DFT results

Q: What does PBE give for tetragonal Hf2CN in P4/nmm (m/n superlattice, m = 2, n = 2)?
A: The density is 13.11 g/cm³, the mean distance to the nearest neighbour is 2.257 Å, the lattice constant a is 3.243 Å, the lattice constant c is 9.225 Å, the mean distance from N to its 6 nearest neighbours is 2.312 Å and the mean distance from C to its 6 nearest neighbours is 2.285 Å.

Task: estimate the rev-vdW-DF2 result for SnPtSe2S2 in Cm (3 + 3 superlattice).
Answer: density 6.611 g/cm³, mean distance to the nearest neighbour 2.500 Å, lattice constant a 34.17 Å, lattice constant b 3.725 Å, lattice constant c 6.434 Å and β of the conventional cell 99.51 °

Q: What does PBE give for hexagonal ordered NiSe0.5Te0.5 in P-6m2?
A: The density is 7.876 g/cm³, the mean distance to the nearest neighbour is 2.570 Å, the lattice constant a is 3.880 Å, the lattice constant c is 5.238 Å and the mean distance from Ni to its 8 nearest neighbours is 2.601 Å.

Q: What does PBE give for hexagonal Ta3Ti3BSi2 in P-62m (m/n superlattice, m = 1, n = 1)?
A: The density is 9.118 g/cm³, the mean distance to the nearest neighbour is 2.543 Å, the lattice constant a is 6.854 Å, the lattice constant c is 3.372 Å, the mean distance from Ti to its 2 nearest neighbours is 2.695 Å and the mean distance from Ta to its 2 nearest neighbours is 2.379 Å.

Task: estimate the PBE+D3(BJ) result for tetragonal Al2AsPS4Se4 in P-4 (m/n superlattice, m = 2, n = 2).
Answer: density 3.301 g/cm³, mean distance to the nearest neighbour 2.228 Å, lattice constant a 5.980 Å, mean distance from P to its 4 nearest neighbours 2.168 Å and mean distance from As to its 4 nearest neighbours 2.297 Å

Q: What does PBE give for TiPtSi in F-43m?
A: The density is 8.758 g/cm³, the mean distance to the nearest neighbour is 2.556 Å, the lattice constant a is 5.902 Å and the mean distance from Si to its 4 nearest neighbours is 2.556 Å.

Q: What does PBEsol give for monoclinic MgZnPI in Pm (m/n superlattice, m = 1, n = 1)?
A: The density is 3.762 g/cm³, the mean distance to the nearest neighbour is 2.454 Å, the lattice constant a is 7.260 Å, the lattice constant b is 4.138 Å, the lattice constant c is 7.667 Å and the β of the conventional cell is 108.4 °.

In experiments on Ca4As2O (I4/mmm), a = 4.537 Å.
Q: What does PBEsol give for anti-Ruddlesden–Popper Ca4As2O in I4/mmm?
A: The density is 3.488 g/cm³, the mean distance to the nearest neighbour is 2.551 Å, the lattice constant a is 4.508 Å, the lattice constant c is 15.28 Å and the mean distance from As to its 9 nearest neighbours is 3.129 Å.

As measured, Ti (P63/mmc) has a density of 4.5 g/cm³ (298 K) and a = 2.95, c = 4.65 Å (α (hcp)).
Task: estimate the PBEsol result for α-Ti in P63/mmc.
Answer: density 4.763 g/cm³, mean distance to the nearest neighbour 2.840 Å, lattice constant a 2.897 Å, lattice constant c 4.591 Å and mean distance from Ti to its 12 nearest neighbours 2.869 Å

Q: What does PBE give for Ir2Cu3Ni3 in P2/c (2 + 2 superlattice)?
A: The density is 12.51 g/cm³, the mean distance to the nearest neighbour is 2.522 Å, the lattice constant a is 8.439 Å, the lattice constant b is 5.281 Å, the lattice constant c is 4.551 Å and the β of the conventional cell is 100.5 °.

Task: estimate the r2SCAN result for K4Ag2AsP in C2/m (2 + 2 superlattice).
Answer: density 3.430 g/cm³, mean distance to the nearest neighbour 2.926 Å, lattice constant a 7.815 Å, lattice constant b 9.909 Å, lattice constant c 11.95 Å and β of the conventional cell 90.03 °

In the lab, HfH2 (I4/mmm) shows a density of 11.4 g/cm³ (tetragonal, 298 K) and a = 3.461, c = 4.395 Å (diffraction).
Q: What does PBEsol give for tetragonal HfH2?
A: The density is 11.84 g/cm³, the mean distance to the nearest neighbour is 2.028 Å, the lattice constant a is 3.463 Å, the lattice constant c is 4.220 Å and the mean distance from Hf to its 8 nearest neighbours is 2.028 Å.

Q: What does PBEsol give for orthorhombic ordered In0.5Al0.5As in Pmc2_1?
A: The density is 4.782 g/cm³, the mean distance to the nearest neighbour is 2.499 Å, the lattice constant a is 4.143 Å, the lattice constant b is 7.171 Å, the lattice constant c is 6.816 Å and the mean distance from In to its 4 nearest neighbours is 2.621 Å.

Q: What does PBE give for monoclinic ordered In0.5Al0.25Ga0.25P in Pm (m/n superlattice, m = 1, n = 1)?
A: The density is 3.966 g/cm³, the mean distance to the nearest neighbour is 2.429 Å, the lattice constant a is 7.014 Å, the lattice constant b is 4.051 Å, the lattice constant c is 7.032 Å and the β of the conventional cell is 109.4 °.

Q: What does PBEsol give for NaLaSn2O6 in P4/mmm?
A: The density is 6.226 g/cm³, the mean distance to the nearest neighbour is 2.175 Å, the lattice constant a is 4.021 Å, the lattice constant c is 8.173 Å and the mean distance from Sn to its 6 nearest neighbours is 2.037 Å.

Q: What does r2SCAN give for orthorhombic ordered TaWGe0.5Si3.5 in Imm2 (m/n superlattice, m = 1, n = 1)?
A: The density is 9.770 g/cm³, the mean distance to the nearest neighbour is 2.633 Å, the lattice constant a is 4.610 Å, the lattice constant b is 9.209 Å, the lattice constant c is 7.998 Å and the mean distance from W to its 10 nearest neighbours is 2.661 Å.

Task: estimate the PBE result for BaSnAsI in Pmm2.
Answer: density 3.736 g/cm³, mean distance to the nearest neighbour 3.015 Å, lattice constant a 4.359 Å, lattice constant b 5.448 Å, lattice constant c 8.571 Å and mean distance from Sn to its 2 nearest neighbours 2.755 Å

Q: What does PBEsol give for orthorhombic Ta-Al-Ag compound TaAlAg2 in Pccm (m/n superlattice, m = 2, n = 2)?
A: The density is 10.54 g/cm³, the mean distance to the nearest neighbour is 2.665 Å, the lattice constant a is 6.155 Å, the lattice constant b is 9.306 Å, the lattice constant c is 4.659 Å and the mean distance from Al to its 10 nearest neighbours is 2.844 Å.

Task: estimate the PBEsol result for tetragonal CoNiSi2Ge2 in P4/mmm (m/n superlattice, m = 2, n = 2).
Answer: density 6.415 g/cm³, mean distance to the nearest neighbour 2.361 Å, lattice constant a 3.875 Å, lattice constant c 11.00 Å, mean distance from Si to its 10 nearest neighbours 2.565 Å and mean distance from Ge to its 10 nearest neighbours 2.628 Å

Task: estimate the rVV10 result for trigonal ordered WS0.5Se1.5 in P-3m1.
Answer: density 8.532 g/cm³, mean distance to the nearest neighbour 2.531 Å, lattice constant a 3.316 Å, lattice constant c 26.03 Å and mean distance from W to its 6 nearest neighbours 2.541 Å

Q: What does r2SCAN give for Zn2TeSe in P3m1?
A: The density is 5.465 g/cm³, the mean distance to the nearest neighbour is 2.505 Å, the lattice constant a is 4.160 Å, the lattice constant c is 6.839 Å and the mean distance from Te to its 4 nearest neighbours is 2.611 Å.

Task: estimate the PBE result for tetragonal Pt-Au compound PtAu in P4/nmm (m/n superlattice, m = 2, n = 2).
Answer: density 19.46 g/cm³, mean distance to the nearest neighbour 2.821 Å, lattice constant a 2.842 Å, lattice constant c 8.282 Å, mean distance from Pt to its 12 nearest neighbours 2.844 Å and mean distance from Au to its 12 nearest neighbours 2.899 Å

Q: What does PBE give for hexagonal ordered Hf0.5Zr0.5 in P-6m2 (m/n superlattice, m = 3, n = 3)?
A: The density is 9.773 g/cm³, the mean distance to the nearest neighbour is 3.152 Å, the lattice constant a is 3.214 Å, the lattice constant c is 15.37 Å, the mean distance from Hf to its 12 nearest neighbours is 3.177 Å and the mean distance from Zr to its 12 nearest neighbours is 3.200 Å.

Task: estimate the r2SCAN result for orthorhombic LaYRh2As2 (lanthanum yttrium rhodium arsenide) in Pmm2 (m/n superlattice, m = 2, n = 2).
Answer: density 7.693 g/cm³, mean distance to the nearest neighbour 2.657 Å, lattice constant a 4.096 Å, lattice constant b 4.105 Å, lattice constant c 14.98 Å and mean distance from La to its 12 nearest neighbours 3.204 Å